Calculated properties

We ran r2SCAN, of the electrons alone, at long wavelengths on TlNbWO6 in Ima2 and found that its refractive index is 2.230 and its birefringence is 0.193.
When monoclinic TiO5Se in C2/c, #15 is calculated with r2SCAN+rVV10, the density is 3.82 g/cm³, the energy above competing phases is 21 meV/atom and the cohesive energy is 4.91 eV/atom.
When cubic TaBa2TlO6 in Fm-3m, #225 is calculated with r2SCAN, averaged at 300 K, the mean hole mass is 0.77 mₑ.
We ran r2SCAN+rVV10 on tetragonal In4BaI6 in I4/mmm, #139 and found that its density is 5.17 g/cm³, its energy above competing phases is 56 meV/atom and its cohesive energy is 2.85 eV/atom.
When CuAu-ordered GaAlAs2 in P-4m2 is calculated with optB86b-vdW, the volume is 23.1 Å³ per atom.
When BaCdC4 in Fmmm is calculated with PBEsol, the volume is 17.2 Å³ per atom.
When orthorhombic TlOCN in Ima2, #46 is calculated with rev-vdW-DF2, the formation energy is -0.52 eV per atom.
We ran r2SCAN+rVV10 on AgNbCl6 in C2 (orbitals: Ag Cl Nb) and found that its share of Nb d at the top of a free layer's filled states is 3 %, its share of Ag s at the bottom of a free layer's empty states is 5 %, its share of Ag d at the bottom of a free layer's empty states is 0.0 %, its share of Cl s at the bottom of a free layer's empty states is 0.0 %, its share of Cl p at the bottom of a free layer's empty states is 22 % and its share of Nb s at the bottom of a free layer's empty states is 0.0 %.
When orthorhombic SnCaI4 in Pmm2, #25 is calculated with a calculation of effective masses (r2SCAN on HSE06+D3's structure, without spin-orbit coupling), the distance from the holes' edge to the other spin's is 0.00 eV.
We ran r2SCAN on monoclinic Sn2Hg2Sr in C2/m, #12 and found that its formation energy is -0.40 eV per atom.
When orthorhombic Be2B3P7O24 in C222, #21 is calculated with r2SCAN+rVV10 (remark: without LO-TO splitting), the highest zone-center phonon is 1341 cm⁻¹.
When monoclinic Rh5Sc3Pr4O18 in P2_1/c, #14 is calculated with r2SCAN, of the electrons alone, at long wavelengths, the refractive index is 2.785 and the birefringence is 0.321.
We ran r2SCAN on VSb in Cmcm and found that its largest atomic moment is 2.20 μB, its magnetisation is 0.00 T, its size of the spin polarisation at Fermi level is 0.0 % and its lead of parallel spins over the best other order is -189 meV per magnetic atom.
When Zr3TiO8 in I-42m is calculated with r2SCAN, the electronic permittivity by r2SCAN is 5.26.
When cubic ordered Cs0.5Rb0.5Au in Fm-3m, #225 (carriers: holes) is calculated with full matrix elements in PBEsol, on HSE06's bands, the hole mobility from full matrix elements is 200 cm²/(V s).
When orthorhombic boron monosulfide in Pnnm, #58 is calculated with r2SCAN+rVV10, the formation energy is -0.34 eV per atom.
We ran r2SCAN+rVV10 on rhombohedral CrAuTeSe in R3m, #160 and found that its hole mass in the heaviest direction is 0.55 mₑ, its holes' distance to the next band at their edge is 0.00 eV, its electrons' least distance to the next band, among the states near their edge is 0.69 eV and its holes' least distance to the next band, among the states near their edge is 0.00 eV.
When monoclinic SnLiRbO2 in C2/m, #12 is calculated with r2SCAN, the hole mass in the heaviest direction is 4.15 mₑ, the holes' distance to the next band at their edge is 0.43 eV, the electrons' least distance to the next band, among the states near their edge is 0.97 eV, the holes' least distance to the next band, among the states near their edge is 0.11 eV and the mean hole mass within the layers in r2SCAN is 3.10 mₑ.
When orthorhombic BiCaO2Br in Cmcm, #63 is calculated with G0W0 with spin-orbit coupling, the theoretical band gap is 4.81 eV.
When triclinic Hg2GeF6 in P-1, #2 is calculated with r2SCAN, the static permittivity behind the polarons is 8.1.
When orthorhombic Ag3TeI in Pmm2, #25 is calculated with r2SCAN+rVV10, the hole mass in the heaviest direction is 3.56 mₑ, the holes' distance to the next band at their edge is 0.83 eV, the electrons' least distance to the next band, among the states near their edge is 1.89 eV, the holes' least distance to the next band, among the states near their edge is 0.05 eV and the mean mass of the heavier carrier is 0.59 mₑ.
When rhombohedral Na3SbSeS3 in R3m, #160 is calculated with HSE06, the theoretical least direct gap is 2.91 eV, the theoretical band gap with spin-orbit coupling is 2.85 eV, the density is 3.12 g/cm³ and the energy above competing phases is 4 meV/atom.
We ran r2SCAN on tetragonal tantalum borate in I4_1/amd, #141 (temperature: 300) and found that its lattice thermal conductivity in its best direction at 300 K by the Boltzmann equation in r2SCAN is 51.87 W/(m K), its lattice thermal conductivity in its worst direction at 300 K by the Boltzmann equation in r2SCAN is 42.99 W/(m K), its ratio of the best direction's lattice thermal conductivity to the worst's at 300 K by the Boltzmann equation in r2SCAN is 1.21, its mean lattice thermal conductivity with one isotope of each element at 300 K by the Boltzmann equation in r2SCAN is 46.11 W/(m K), its mean width of the phonons, as a share of their frequency, at 300 K by the Boltzmann equation in r2SCAN is 0.6 % and its share of the lattice thermal conductivity that is tunnelling between modes at 300 K by the Boltzmann equation in r2SCAN is 1 %.
When GeNb3Se3 in P63/m is calculated with PBEsol, from the Fermi surface, the mean plasma frequency is 1.82 eV.
We ran r2SCAN+U on layered MnLi2O3 (remark: the magnetic order is undecided) and found that its largest atomic moment is 2.61 μB, its magnetisation is 0.00 T and its lead of parallel spins over the best other order is 0.0 meV per magnetic atom. Measurements on it find an ordered moment of 2.29 μB (monoclinic layered honeycomb, single crystal, for Mn, 10 K, single-crystal neutron diffraction).
When rhombohedral CsGeF3 in R3m, #160 is calculated with derived from a calculation of effective masses (r2SCAN on HSE06's structure, without spin-orbit coupling), the ratio of the heavier carrier's mean mass to the lighter one's in r2SCAN is 1.39.
When CaSc2I6 in P312 is calculated with r2SCAN+rVV10, the theoretical least direct gap is 0.38 eV.
When ZnSb2 in C2221 is calculated with HSE06, the theoretical least direct gap is 1.57 eV.
We ran the learned potential PET-MAD, at its own relaxed structure and not DFT's on monoclinic Al2GaRbTe5 in Cm, #8 and found that its volume in a learned potential, at its own relaxed structure is 34.98 Å³ per atom, its formation energy in a learned potential, at its own relaxed structures is -0.695 eV per atom and its energy above rivals in a learned potential, at its own relaxed structures is 29 meV per atom.
We ran PBE on tetragonal Co2ScB2 in I4/mmm, #139 and found that its volume is 10.2 Å³ per atom.
When beta-tellurium trioxide is calculated with HSE06, the volume is 11.5 Å³ per atom. Experiment gives it a volume of 11.35 Å³/atom (diffraction).
When rhombohedral ThCeO4 in R-3m, #166 is calculated with r2SCAN, the formation energy is -3.95 eV per atom.